With hybrid DFT (HSE06), we obtain for Ca5N2Se2 [C2/m, monoclinic] a lattice parameter a of 13.30 Å, a cell length b of 4.725 Å, a c of 7.612 Å, a crystal density of 3.256 g/cm^3, an average distance from each atom to its closest neighbor of 2.509 Å and an average distance from Se to its 7 nearest neighbors of 2.981 Å.
With SevenNet-0 (machine-learned potential), we obtain for Ce2S3O [Pn-3m, cubic] a volume of 21.2 A^3/atom.
With DFT (LDA), we obtain for a two-dimensional crystal of SnSe [P2_1/m, monoclinic] (2L) (remark: doubtful: the cells may differ in a second way, such as a distortion that only some of them made, so their differences needn't come from the stated change) an EA of 3.92 eV. Experimentally, SnSe (orthorhombic (GeS-type, Pnma)) has an electron affinity of 4.03 eV ((100) face, photoemission plus optical absorption).
Calculations on a Mg atom occupying a Ca lattice site in CaRuO4 [I4_1/amd, tetragonal] (1 out of 6) with r²SCAN+rVV10 yield a substitution energy E_sub of 2.32 eV.
With r²SCAN+D3(BJ)-ATM, we obtain for the (10-10) facet of MgY4Zn2Al [R-3m, rhombohedral] (thickness t = 5.9 Å) a surface energy γ of 1.34 J/m^2.
Calculations on the (100) facet of GaAl4As3Sb2 [I-4m2, tetragonal] (thickness t = 6.2 Å) with PET-MAD-S 1.6 (machine-learned potential) yield a surface energy γ of 0.73 J/m^2.
With DFT (r2SCAN), we obtain for the (0001) facet of PtPd3Bi8 [R-3, rhombohedral] (thickness t = 3.9 Å) a surface energy γ of 0.35 J/m^2.
With DFT (r2SCAN), we obtain for a Zr atom occupying a Ca lattice site in Ca2Pd4Ge3Si [C222, orthorhombic] (1 out of 6) a lattice parameter a of 5.924 Å, a cell length b of 5.995 Å, a c of 10.21 Å, an average distance from the impurity site to the 16 nearest atoms of 3.239 Å and a relative change in volume per atom of -1.427 %.
Calculations on a neutral Te vacancy (site 2 of 4) in Ge4Sb2Te7 [R-3m] (52-atom cell) with HISS yield a computed highest occupied to lowest unoccupied eigenvalue gap of 0.105 eV.
Calculations on a Sn atom occupying a Ge lattice site (5-fold site) in ThIr2Ge2 [Cmme, orthorhombic] (1 out of 12) with DFT (r2SCAN) yield a density of states within about 0.4 eV of the Fermi energy of 0.468 states/eV per atom.
With HISS, we obtain for the (11-20) surface of CsScS2 [P63/mmc] (9.6 Å film) a computed minimum direct energy gap of 3.245 eV.
Calculations on neutral antisite In on the Ga sublattice (site 1 of 3) in In3Ga3Se5Te [P3m1, trigonal] (48-site supercell) with DD-RSH-CAM yield a computed largest energy gap near the Fermi level of 1.269 eV and a computed highest occupied to lowest unoccupied eigenvalue gap of 1.269 eV.
Calculations on Zr5Fe2Pd [I4/mcm, tetragonal] with HISS yield a density of states within about 0.4 eV of the Fermi energy of 0.501 states/eV per atom.
With DFT (r2SCAN), we obtain for a Se atom occupying a Sb lattice site in K2AgSb [Cmcm, orthorhombic] (doped with 25% selenium) a lattice parameter a of 10.31 Å, a cell length b of 8.249 Å, a c of 6.250 Å, an average distance from the impurity site to the 2 nearest atoms of 2.693 Å and a relative change in volume per atom of -2.963 %.
Calculations on a (11-20) thin film of Zr3C (thickness ≈ 8 Å, Hf substituted for the outermost Zr) with hybrid DFT (HSE06) yield a workfunction of 3.25 eV.
Calculations on V8Cr [I4/mmm, tetragonal] with HSE03 yield a computed E_g of 0.00 eV.
With DFT (r2SCAN), we obtain for a Ge atom occupying a P lattice site (site 1 of 2) in BaCoP2O7 [P-1, triclinic] (1 out of 12) a lattice parameter a of 5.315 Å, a cell length b of 7.360 Å, a c of 7.618 Å, an average distance from the impurity site to the 4 nearest atoms of 1.753 Å and a relative change in volume per atom of 0.416 %.
Calculations on Fe3Ir [Pmmn, orthorhombic] with DFT (r2SCAN) (remark: doubtful: it relaxed to a cell whose proportions differ from the given one's by over 8%) yield a density of states within about 0.2 eV of the Fermi energy of 0.621 states/eV per atom, a spin polarization ratio near the Fermi energy of -30.60 % and a largest on-site spin moment of 3.045 Bohr magnetons.
With hybrid DFT (HSE06), we obtain for Mn2Ga2Si [P-3m1, trigonal] a total magnetic moment per atom of 1.13 μ_B/atom.
With r²SCAN+D3(BJ), we obtain for Tl substituting for Cd in MgCdHg2Se4 [I-42m] (1 in 4) a substitution energy E_sub of 1.33 eV.
With PET-MAD-S 1.6 (machine-learned potential), we obtain for Hf7ZrC3N5 [P3m1, trigonal] a bulk modulus K of 225 GPa.
Calculations on the (010) facet of MnOF2 [P2_1/c, monoclinic] (thickness t = 12.3 Å) with SevenNet-0 (machine-learned potential) yield a surface energy γ of 0.37 J/m^2.
Calculations on a neutral O vacancy (site 3 of 3) in AlZrTaO6 [P42nm] (36-atom cell, from the pure elements) with hybrid DFT (HSE06) (remark: doubtful: this method may have relaxed the cell to another structure than the given one) yield a formation energy E_f of 6.66 eV.
With hybrid DFT (HSE06), we obtain for a neutral Te vacancy (next to 3 Hf) in a sheet of Hf2PtSe4Te2 (27-site supercell) (remark: doubtful) an EA of 4.76 eV.
Calculations on Fe4Ir3Ni [C2/m, monoclinic] with DFT (r2SCAN) (remark: not the ground state) yield a density of states within about 0.4 eV of the Fermi energy of 1.061 states/eV per atom, a spin polarization ratio near the Fermi energy of -2.80 % and a largest on-site spin moment of 2.838 Bohr magnetons.
With HSE06+D3(BJ), we obtain for a Bi atom occupying a Se lattice site (site 3 of 4) in Hf3TiSe4Te4 [P3m1, trigonal] (1 out of 12) (remark: doubtful: it includes the strain energy of another functional's geometry) a substitution energy E_sub of 3.02 eV.
With DFT (LDA), we obtain for the (11-20) facet of BeZnS2 [Cm, monoclinic] (thickness t = 5.4 Å) an EA of 4.14 eV.
With DFT (LDA), we obtain for an In atom occupying a Ge lattice site (site 7 of 10) in Ge5SiC [Imm2, orthorhombic] (doped with 10% indium) (remark: doubtful) a density of states within about 0.4 eV of the Fermi energy of 0.168 states/eV per atom.
Calculations on Cs2BaCd2S4 [C2/m, monoclinic] with hybrid DFT (HSE06) yield a ΔH_f of -1.28 eV atom⁻¹.
Calculations on a neutral Pt vacancy (site 2 of 7) in Co3Pt13 [Amm2, orthorhombic] (32-site supercell) with PBEsol+DMFT yield a largest lasting magnetic moment of any d shell in the paramagnetic regime of 1.826 Bohr magnetons and a maximum instantaneous local moment of a d shell of 2.008 Bohr magnetons.
With mBEEF, we obtain for a neutral Se vacancy (site 2 of 2) in a sheet of Zr3S2Se4 (27-atom supercell, elemental reference states) (remark: doubtful: it includes the strain energy of another functional's geometry) a formation energy E_f of 2.87 eV.
Calculations on the (10-10) facet of Sc3NiAl5 [P-62m, hexagonal] (thickness t = 5.8 Å) with DFT (r2SCAN) yield a workfunction of 3.69 eV.